Computed values

At the AM05 level, CsCl-type NbRu shows a volume of 15.4 Å³ per atom. Measurements on it find a volume of 16.14 Å³/atom (diffraction).

According to PBEsol, α-HGaO₂ (uniaxial [010] strain of +0.75%) has a volume of 8.2 Å³ per atom. Measurements on unstrained HGaO2 (Pnma) find a volume of 8.19 Å³/atom (diffraction).

According to PBEsol, RhNi (R3̄m, no. 166) has a volume of 12.2 Å³ per atom.

At the GFN1-xTB (tight binding) level, GeSi₃ (Pmn2₁, no. 31) ((010) in-plane biaxial strain of +3%) shows a volume of 23.5 Å³ per atom.

According to PBEsol, Li₂AgHF₂ (P3̄m1, no. 164) ((0001) in-plane biaxial strain of -2.25%) has a volume of 9.6 Å³ per atom.

According to r²SCAN, AgCuPdSb (F4̄3m, no. 216) has a volume of 16.8 Å³ per atom.

According to PBE, In₂Ga₃Al₃N₈ (Pm, no. 6) has a volume of 12.3 Å³ per atom.

According to MACE-MPA-0 (machine-learned potential), HgZn₃S₃Te (Cm, no. 8) (uniaxial [001] strain of -0.75%) has a volume of 23.9 Å³ per atom.

According to PBE, Ta₂NbVO₁₀ (Pm, no. 6) has a volume of 13.8 Å³ per atom.

According to PET-OMat-S (machine-learned potential), Cd₂MgS₃ (P3m1, no. 156) ((0001) in-plane biaxial strain of +1.2%) has a volume of 25.5 Å³ per atom.

According to LDA, brannerite-type ZnV2O6 (C2/m) has a volume of 10.4 Å³ per atom. In experiments on ZnV2O6 (C2), the volume is 11.07 Å³/atom (diffraction).

At the EAM (force field) level, TaNi₃ (Fm3̄m, no. 225) shows a volume of 12.1 Å³ per atom. In the lab, TaNi3 (Pmmn) shows a volume of 12.22 Å³/atom (diffraction).

According to PBE+D3(BJ), Sc₄Te₃ (R3̄m, no. 166) has a volume of 24.9 Å³ per atom.

According to SevenNet-0 (machine-learned potential), Sr₂TiZrO₆ (P4/mmm, no. 123) has a volume of 13.5 Å³ per atom.

At the SevenNet-l3i5 (machine-learned potential) level, Ta2Cl (C2/m) shows a volume of 18.5 Å³ per atom.

According to PBEsol, PdNiSi₂ (P2₁/m, no. 11) has a volume of 13.3 Å³ per atom.